Calculated properties

Experimentally, LiCa3OsO6 (R-3c) has an ordered moment of 2.2 μB (for Os, neutron powder diffraction).
Task: estimate the optB86b-vdW result for LiCa3OsO6 (R-3c).
Answer: Os spin moment 1.20 Bohr magnetons

Q: What does BLYP give for β-pyrochlore KO6Os2?
A: The Os spin moment is 0.00 Bohr magnetons.

Q: What does rVV10 give for LaOs2 (P63/mmc)?
A: The Os spin moment is 0.00 Bohr magnetons.

Task: estimate the SCAN result for CsO6Os2 (#227).
Answer: Os spin moment 0.60 Bohr magnetons

Task: estimate the HSE06+D3 result for hexagonal Laves phase Os2Y.
Answer: Os spin moment 0.18 Bohr magnetons

In experiments on NaO3Os (Pnma), the ordered moment is 1 μB (perovskite, for Os).
Q: What does hybrid DFT (HSE06) give for orthorhombic perovskite NaO3Os?
A: The Os spin moment is 1.23 Bohr magnetons.

Task: estimate the revPBE result for ScOs2 (P63/mmc).
Answer: Os spin moment 0.00 Bohr magnetons

Task: estimate the vdW-DF-cx result for OsO2 (P42/mnm).
Answer: Os spin moment 0.00 Bohr magnetons

Q: What does DFT (r2SCAN) give for O6Os2Rb (#227)?
A: The Os spin moment is 0.70 Bohr magnetons.